{"formula": "GaVO4", "sg": "P-1", "xc": "HSE06 hybrid DFT", "computed smallest valence-to-conduction band separation at the same k-point [eV]": 4.78}
{"formula": "ordered BeGe0.5Si0.5N2", "sg": "No. 115", "xc": "HSE06 hybrid DFT", "computed smallest valence-to-conduction band separation at the same k-point [eV]": 4.66, "computed E_gap with SO coupling [eV]": 4.64, "crystallographic density Dx [g cm⁻³]": 4.18, "formation energy ΔEcp relative to the most competing phases [meV atom⁻¹]": 17}
{"formula": "BaBe2Si2O7", "sg": "Pmn21", "xc": "HSE06 hybrid DFT", "computed smallest valence-to-conduction band separation at the same k-point [eV]": 7.98, "computed E_gap with SO coupling [eV]": 7.63}
{"formula": "B2S3", "sg": "No. 36", "xc": "HSE06+D3", "computed smallest valence-to-conduction band separation at the same k-point [eV]": 1.34, "crystallographic density Dx [g cm⁻³]": 2.69, "formation energy ΔEcp relative to the most competing phases [meV atom⁻¹]": 112, "measured": "B2S3 (monoclinic, P21/c): density = 1.93 g/cm³"}
{"formula": "SnSi2N2", "sg": "Cmc21", "xc": "HSE06 hybrid DFT", "computed smallest valence-to-conduction band separation at the same k-point [eV]": 2.13}
{"formula": "SrLa2Si2O8", "sg": "R-3m", "xc": "HSE06 hybrid DFT", "computed smallest valence-to-conduction band separation at the same k-point [eV]": 5.54}
{"formula": "NaBiTi2O2F8", "sg": "C2", "xc": "r²SCANh", "computed smallest valence-to-conduction band separation at the same k-point [eV]": 4.64, "computed E_gap with SO coupling [eV]": 4.45, "crystallographic density Dx [g cm⁻³]": 4.27, "formation energy ΔEcp relative to the most competing phases [meV atom⁻¹]": 37}
{"formula": "La2Zr3N6", "sg": "No. 12", "xc": "HSE06 hybrid DFT", "computed smallest valence-to-conduction band separation at the same k-point [eV]": 1.73, "crystallographic density Dx [g cm⁻³]": 6.30, "formation energy ΔEcp relative to the most competing phases [meV atom⁻¹]": 76}
{"formula": "CoTiN2", "sg": "No. 122", "xc": "HSE06 hybrid DFT", "computed smallest valence-to-conduction band separation at the same k-point [eV]": 2.34}
{"formula": "BS", "sg": "No. 12", "xc": "HSE06 hybrid DFT", "computed smallest valence-to-conduction band separation at the same k-point [eV]": 3.92}
{"formula": "Sr3Al2O6", "sg": "R-3c", "xc": "HSE06 hybrid DFT", "computed smallest valence-to-conduction band separation at the same k-point [eV]": 5.06, "crystallographic density Dx [g cm⁻³]": 4.06, "formation energy ΔEcp relative to the most competing phases [meV atom⁻¹]": 15, "measured": "Sr3Al2O6 (Pa-3): band gap = 6.3 eV"}
{"formula": "cuprite (Cu2O)", "xc": "HSE06 hybrid DFT", "computed smallest valence-to-conduction band separation at the same k-point [eV]": 2.06, "measured": "band gap = 2.2 eV (0 K)"}
{"formula": "Cs3AsTe3", "sg": "C2/c", "xc": "HSE06 hybrid DFT", "computed smallest valence-to-conduction band separation at the same k-point [eV]": 1.48}
{"formula": "langbeinite (K2Mg2(SO4)3)", "xc": "HSE06 hybrid DFT", "computed smallest valence-to-conduction band separation at the same k-point [eV]": 7.62, "crystallographic density Dx [g cm⁻³]": 2.77, "formation energy ΔEcp relative to the most competing phases [meV atom⁻¹]": -31, "measured": "density = 2.83 g/cm³ (langbeinite, specific gravity)"}
{"formula": "AlN", "sg": "No. 220", "xc": "HSE06 hybrid DFT", "computed smallest valence-to-conduction band separation at the same k-point [eV]": 3.96, "measured": "AlN (F-43m): smallest direct gap = 5.93 eV (film, spectroscopic ellipsometry)"}
{"formula": "ordered SnTe0.5Se0.5", "sg": "No. 14", "xc": "HSE06 hybrid DFT", "computed smallest valence-to-conduction band separation at the same k-point [eV]": 1.24}